We ran M06-2X on rocksalt tin(II) telluride (under uniaxial strain of +1% in the [111] direction) and found that its calculated E_gap is 2.14 eV. In the lab, unstrained SnTe (NaCl type, Fm-3m) shows a band gap of 0.18 eV (300 K). When Pd8Al in I4/mmm is calculated with SCAN+rVV10, the calculated E_gap is 0.00 eV. When YAu4Ag2 in I4/mmm (-2% biaxial strain in the (001) plane) is calculated with DFT (r2SCAN), the calculated E_gap is 0.00 eV. We ran hybrid DFT (HSE06) on Nb4Co3Ni3Ti2 in Pm and found that its calculated E_gap is 0.00 eV. We ran r2SCAN+rVV10 on cubic PbVO3 and found that its calculated E_gap is 0.00 eV. When TbAuCu4 in F-43m (in the UAuCu4 lattice) is calculated with PBEsol+U, the calculated E_gap is 0.00 eV. We ran DFT (r2SCAN) on AgCu5 in P-3m1 and found that its calculated E_gap is 0.00 eV. When ruthenium(III) oxide in C2/m (in the V2O3 lattice) is calculated with hybrid DFT (HSE06), the calculated E_gap is 0.00 eV. We ran GFN1-xTB (tight binding) on 6H-SiC in P63mc (+3.6% shear strain between [11-20] and [1-100]) and found that its calculated E_gap is 2.10 eV. As measured, unstrained SiC (6H, P63mc) has a band gap of 3.03 eV (0 K, indirect). When bismuth dioxide in P42/mnm (starting space group Imma) is calculated with hybrid DFT (HSE06), the calculated E_gap is 0.00 eV. In the lab, BiO2 (monoclinic, C2/c) shows an optical gap of 2.0 eV (powder, UV-Vis diffuse reflectance). When C6H14F2N2O10Sn2 in P-1 (pressure: 3 GPa) is calculated with rev-vdW-DF2, the calculated E_gap is 2.53 eV. When Au2CdSiS3Te in Cm is calculated with CAM-B3LYP, the calculated E_gap is 3.22 eV. When Nb5Te2 in I4/mmm (+2% biaxial strain in the (001) plane) is calculated with MS0, the calculated E_gap is 0.00 eV. When LiSc2BiO6 in R3 (-0.75% biaxial strain in the (0001) plane) is calculated with hybrid DFT (HSE06), the calculated E_gap is 3.99 eV. We ran revM06 on SiBr4 in I-43m (at 2 GPa) and found that its calculated E_gap is 7.02 eV. When YSc2Ge4 in Immm (in the YSc2Si4 lattice) is calculated with DFT (r2SCAN), the calculated E_gap is 0.00 eV. We ran DFT-PBEsol on BaAg2AlS4 in I-42m and found that its calculated E_gap is 0.00 eV. When Ti2CdI4 in C2/m (-0.8% biaxial strain in the (001) plane) is calculated with hybrid DFT (HSE06), the calculated E_gap is 0.37 eV. We ran r2SCAN-L on C10H4Br4N2 in Cc (pressure: 2 GPa) and found that its calculated E_gap is 3.08 eV. We ran PBEsol+SOC on Cs2LiVI6 in P-3m1 (+2% uniaxial strain along [0001]) and found that its calculated E_gap is 0.00 eV. When Cu2ZnSiSe4 in Pmn21 is calculated with BEEF-vdW, the calculated E_gap is 0.64 eV. As measured, it has a band gap of 2.2 eV (wurtz-stannite, indirect, E parallel to c, extrapolated to 0 K). We ran hybrid DFT (HSE06) on Zn2SiS4 in I-42d and found that its calculated E_gap is 3.50 eV. When Rh2O3(II)-type iron(III) oxide is calculated with DFT (r2SCAN), the calculated E_gap is 0.26 eV. When Fe2O3 (hematite (corundum type), R-3c) is measured, the band gap is 2.0 eV (literature experiment). When Lu2Mo2C3 in C2/m is calculated with PBEsol+DMFT, the calculated E_gap is 0.00 eV.